DFT results

Task: estimate the DFT-LDA result for Sc3GaO6 [R3, #146] (remark: doubtful).
Answer: hole effective mass (harmonic mean over directions) 3.528 m_0

Q: What does PET-OMAD-S (machine-learned potential) give for HfMoCN [P3m1, #156] (remark: without LO-TO splitting)?
A: The maximum zone-center phonon frequency (no LO-TO splitting) is 725 1/cm.

Q: What does DFT (PBE) give for MgRh2Sn [Fm-3m, #225]?
A: The ρ_calc is 9.077 g/cc, the mean distance to the closest neighbouring atom is 2.747 Å, the lattice parameter a is 6.343 Å and the mean Rh-site bond distance (CN = 8) is 2.747 Å.

Q: What does DFT (PBEsol) give for SiGe [Cm, #8] ([010] axis strained uniaxially by +2.4%)?
A: The largest Ge–ligand distance in the first coordination shell is 2.461 Å and the mean lateral strain ε_lat is -0.507 %.

Task: estimate the DFT (PBE) result for a sheet of Sb2SeTe2 (+2.4% biaxial strain in its plane) (remark: without LO-TO splitting).
Answer: maximum zone-center phonon frequency (no LO-TO splitting) 170 1/cm

Q: What does SevenNet-0 (machine-learned potential) give for YCd3 [Fm-3m, #225]?
A: The shear modulus (VRH average) is 9.71 GPa, the Young's modulus E in the Hill approximation is 27.49 GPa, the elastic modulus C11 is 59.22 GPa, the elastic modulus C12 is 52.13 GPa, the elastic modulus C44 is 18.52 GPa and the Poisson's ratio (Voigt–Reuss–Hill average) is 0.416.

Q: What does PBE0@PBE give for MgHgSe2 [R3m, #160]?
A: The computed direct gap E_g,dir is 1.705 eV.

Task: estimate the DFT (PBE) result for Ba2ScTaO6 [P4/mmm, #123] ((001) in-plane biaxial strain of -3.6%).
Answer: perpendicular strain ε_⊥ along the (001) normal 2.621 %

Q: What does MACE-MPA-0 (machine-learned potential) give for CsAgO [I4/mmm, #139] (4 GPa)?
A: The V/N is 25 Å³ per atom.
Measurements on CsAgO (I4/mmm) at ambient pressure find a volume of 26.96 Å³/atom (diffraction).

Task: estimate the r2SCAN meta-GGA result for zirconium titanate (ZrTiO4) [P2_1/m, #11] (remark: doubtful: the cell's symmetry or starting geometry may have kept it from a lower structure).
Answer: effective mass of electrons 1.33 m_0

Task: estimate the rev-vdW-DF2 result for mäkinenite (nickel(II) selenide).
Answer: V/N 16 Å³ per atom
As measured, NiSe (P63/mmc) has a volume of 15.51 Å³/atom (diffraction).

Q: What does RPBE give for SrCaTiMnO6 [Pmmm] (-0.75% biaxial strain in the (001) plane)?
A: The total magnetic moment per atom is 0.3 Bohr magnetons per atom.

Task: estimate the r2SCAN meta-GGA result for HfWAl [P-6m2, #187].
Answer: DOS at the Fermi level 0.378 states/eV per atom and mean magnitude of the group velocity on the Fermi surface 6.521 10⁵ m/s

Task: estimate the r2SCAN meta-GGA result for titania (TiO2) [P3_221, #154] ([1-100] axis strained uniaxially by -1.6%).
Answer: effective mass of electrons 1.21 m_0
In the lab, unstrained TiO2 (anatase, I41/amd) shows an electron mass of 1 m_e (approximate).

Task: estimate the rVV10 result for WMo3Te8 [Pmm2, #25] (remark: doubtful).
Answer: effective mass of electrons 0.53 m_0

Task: estimate the DFT-LDA result for InGa2Al3Sb6 [Pm, #6].
Answer: effective mass of electrons 0.03 m_0